HoIn3 (Pm-3m): calculated and measured properties

### Lattice constant a
| source | value | notes |
|---|---|---|
| PBEsol | 4.56 Å | calculated |
| experiment | 4.57 Å | ordered Cu3Au type |
| experiment | 4.573 Å | diffraction |

### Volume
| source | value | notes |
|---|---|---|
| r2SCAN | 24.16 Å³/atom | calculated |
| BEEF-vdW | 26.18 Å³/atom | calculated |
| PBE | 24.93 Å³/atom | calculated |
| PBEsol | 23.71 Å³/atom | calculated |
| SevenNet-0 (machine-learned potential) | 24.97 Å³/atom | calculated |
| experiment | 23.91 Å³/atom | diffraction |
| experiment | 23.86 Å³/atom | diffraction |